According to r2SCAN meta-GGA, substitutional P on the S site (site 1 of 2) in Cu2Ga2S3Te (C2) (1 in 12) has a lattice constant a of 12.22 Å, a lattice constant b of 5.458 Å, a lattice constant c of 5.500 Å, a mean distance from the doped site to its 4 nearest neighbours of 2.268 Å and a change in volume per atom of 0.049 %.
According to r2SCAN meta-GGA, substitutional Sn on the Cr site in KCrS2 (R3m) (1 in 7) has a lattice constant a of 3.687 Å, a lattice constant c of 21.52 Å, a mean distance from the doped site to its 6 nearest neighbours of 2.654 Å and a change in volume per atom of 3.061 %.
At the r2SCAN meta-GGA level, MgHgPb2As4 (C2) shows a lattice constant a of 8.762 Å, a lattice constant b of 12.35 Å, a lattice constant c of 6.198 Å, a density of 6.569 g/cm³, a mean distance to the nearest neighbour of 2.651 Å and a mean distance from Pb to its 4 nearest neighbours of 2.722 Å.
At the HSE06 hybrid DFT level, substitutional Cd on the Cu site in CuAlSe2 (P4_2/m) (1 in 8) shows a lattice constant a of 6.184 Å, a lattice constant c of 6.183 Å, a mean distance from the doped site to its 2 nearest neighbours of 2.792 Å and a change in volume per atom of 2.715 %.
At the r2SCAN meta-GGA level, B6N5P (Pmm2) shows a lattice constant a of 2.666 Å, a lattice constant b of 8.088 Å and a lattice constant c of 3.767 Å.
At the HSE06 hybrid DFT level, Cs2BeO2 (C2/m) shows a lattice constant a of 12.47 Å, a lattice constant b of 5.984 Å, a lattice constant c of 8.645 Å, a density of 4.344 g/cm³, a mean distance to the nearest neighbour of 2.052 Å and a β of the conventional cell of 133.3 °.
According to HSE06 hybrid DFT, Zr substituting for Hf in HfV2MoO10 (Pmn21) (1 in 4) has a lattice constant a of 5.587 Å, a lattice constant b of 11.93 Å, a lattice constant c of 7.030 Å, a mean distance from the doped site to its 6 nearest neighbours of 2.072 Å and a change in volume per atom of 0.169 %.
According to r2SCAN meta-GGA, V5W11 (P4/mmm) has a lattice constant a of 6.215 Å and a lattice constant c of 6.223 Å.
At the r2SCAN meta-GGA level, W substituting for Pb in PbO2 (Pnma) (1 in 8) shows a lattice constant a of 8.220 Å, a lattice constant b of 3.574 Å, a lattice constant c of 5.670 Å, a mean distance from the doped site to its 7 nearest neighbours of 2.116 Å and a change in volume per atom of 3.454 %.
According to r2SCAN meta-GGA, MgZnSn2As4 (I-4) has a lattice constant a of 5.971 Å and a lattice constant c of 11.87 Å.
At the r2SCAN meta-GGA level, Cs2InCl5 (I4mm) shows a lattice constant a of 7.717 Å and a lattice constant c of 9.782 Å.
At the rVV10 level, substitutional Ti on the Sb site in tetradymite-type Sb2SeTe2 (R-3m) (1 in 14) shows a lattice constant a of 4.292 Å, a lattice constant c of 30.15 Å, a mean distance from the doped site to its 6 nearest neighbours of 2.785 Å and a change in volume per atom of -0.793 %.
According to r2SCAN meta-GGA, ScPtIn2 (Cmcm) has a lattice constant a of 4.269 Å, a lattice constant b of 10.14 Å, a lattice constant c of 7.624 Å, a density of 9.449 g/cm³, a mean distance to the nearest neighbour of 2.771 Å and a shortest distance between two atoms of 2.723 Å.
According to r2SCAN meta-GGA, Ag substituting for Cu in Mo6IrCu (Pm-3) (1 in 4) has a lattice constant a of 4.946 Å, a mean distance from the doped site to its 12 nearest neighbours of 2.831 Å and a change in volume per atom of 0.984 %.
According to HSE06 hybrid DFT, RbNaO (P4/nmm) has a lattice constant a of 4.066 Å, a lattice constant c of 6.549 Å, a density of 3.818 g/cm³, a mean distance to the nearest neighbour of 2.580 Å and a shortest distance between two atoms of 2.399 Å. In the lab, it shows a = 4.093, c = 6.531 Å (diffraction).
At the r2SCAN meta-GGA level, SrLaNiO4 (Cmcm) shows a lattice constant a of 5.410 Å, a lattice constant b of 12.26 Å, a lattice constant c of 5.424 Å, a density of 6.445 g/cm³, a mean distance to the nearest neighbour of 2.086 Å and a mean distance from Sr to its 9 nearest neighbours of 2.635 Å.
According to r2SCAN meta-GGA, Fe2Co5Ni5 (C2/m) has a lattice constant a of 10.18 Å, a lattice constant b of 3.584 Å and a lattice constant c of 7.882 Å.
According to rev-vdW-DF2, substitutional Cr on the vanadium site in WVS4 (P-6m2) (1 in 4) has a lattice constant a of 3.152 Å, a lattice constant c of 12.05 Å, a mean distance from the doped site to its 6 nearest neighbours of 2.315 Å and a change in volume per atom of -1.228 %.
According to r2SCAN meta-GGA, substitutional P on the C site (next to 3 Ta and 3 Ti) in Ti2TaAlC2 (P-3m1) (1 in 16) has a lattice constant a of 3.095 Å, a lattice constant c of 18.85 Å, a mean distance from the doped site to its 6 nearest neighbours of 2.315 Å and a change in volume per atom of 1.777 %.
At the r2SCAN meta-GGA level, Zr2Ti4MoN7 (P-1) shows a lattice constant a of 4.370 Å, a lattice constant b of 5.354 Å and a lattice constant c of 6.883 Å.
At the r2SCAN meta-GGA level, MgY3Ir2RhZn2 (Amm2) shows a lattice constant a of 3.932 Å, a lattice constant b of 12.41 Å and a lattice constant c of 7.128 Å.
At the r2SCAN meta-GGA level, CrB-type HfAl (Cmcm) shows a lattice constant a of 3.239 Å, a lattice constant b of 10.80 Å, a lattice constant c of 4.275 Å, a density of 9.122 g/cm³, a mean distance to the nearest neighbour of 2.741 Å and a shortest distance between two atoms of 2.621 Å. Measurements on it find a = 3.253, b = 10.831, c = 4.282 Å (quoted from Edshammar, on the paper's own axes) and a density of 8.97 g/cm³ (Bf type, powder, directly measured density).
At the r2SCAN meta-GGA level, Ga substituting for Zn (site 3 of 4) in Hg3Zn4Te7 (Cm) (8.33% Ga) shows a lattice constant a of 19.61 Å, a lattice constant b of 4.446 Å, a lattice constant c of 10.95 Å, a mean distance from the doped site to its 4 nearest neighbours of 2.709 Å and a change in volume per atom of 0.932 %.
According to r2SCAN meta-GGA, substitutional In on the Zn site (site 3 of 3) in Ba4PdZn3 (Pmm2) (1 in 12) has a lattice constant a of 4.742 Å, a lattice constant b of 4.810 Å, a lattice constant c of 12.28 Å, a mean distance from the doped site to its 2 nearest neighbours of 2.813 Å and a change in volume per atom of 1.073 %.
According to r2SCAN meta-GGA, SrBiO3 (R3) has a lattice constant a of 6.012 Å and a lattice constant c of 15.83 Å.
At the r2SCAN meta-GGA level, LiMn2Rh3 (P4/mmm) shows a lattice constant a of 3.010 Å, a lattice constant c of 8.765 Å, a density of 8.896 g/cm³, a mean distance to the nearest neighbour of 2.569 Å and a mean distance from Li to its 14 nearest neighbours of 2.718 Å.
According to r2SCAN meta-GGA, Hf substituting for La in Rb3LaCl6 (R-3) (1 in 4) has a lattice constant a of 8.201 Å, a lattice constant c of 18.98 Å, a mean distance from the doped site to its 6 nearest neighbours of 2.545 Å and a change in volume per atom of -3.601 %.
At the r2SCAN meta-GGA level, substitutional Bi on the Pt site in A15 Mo3Pt (1 in 8) shows a lattice constant a of 5.009 Å, a mean distance from the doped site to its 12 nearest neighbours of 2.867 Å and a change in volume per atom of 1.469 %.
At the r2SCAN meta-GGA level, ZnTa2O6 (P42/mnm) shows a lattice constant a of 4.746 Å and a lattice constant c of 9.209 Å.
At the r2SCAN meta-GGA level, SrLaAg2Ge2 (P-3m1) shows a lattice constant a of 4.499 Å, a lattice constant c of 8.556 Å, a density of 6.506 g/cm³, a mean distance to the nearest neighbour of 2.840 Å and a shortest distance between two atoms of 2.602 Å.
According to r2SCAN meta-GGA, RbGaSbH (P3m1) has a lattice constant a of 4.396 Å and a lattice constant c of 6.299 Å.
At the r2SCAN meta-GGA level, Pb substituting for In in Zr5In (P-62m) (1 in 6) shows a lattice constant a of 5.555 Å, a lattice constant c of 5.181 Å, a mean distance from the doped site to its 12 nearest neighbours of 3.190 Å and a change in volume per atom of 0.235 %.